DFT results

| crystal | space group | system | method | remark | result | observed |
|---|---|---|---|---|---|---|
| quartz-type germanium(IV) oxide | - | - | GGA-PBEsol | - | cell volume per atom 14 Å^3/atom | volume 13.53 Å³/atom (diffraction) |
| α-molybdenum diboride | P6/mmm, #191 | (11-20) surface, slab thickness = 4.5 Å | rev-vdW-DF2 | - | work function φ 5.4 eV | - |
| Cs2Ni3P2I2 | Fmm2, #42 | - | MACE-MPA-0 (machine-learned potential) | doubtful: it relaxed to a cell whose proportions differ from the given one's by over 8% | E_f -0.5 eV per atom | - |
| TiCoNiSi6 | P3m1, #156 | - | MACE-MPA-0 (machine-learned potential) | - | E_f -0.4 eV per atom | - |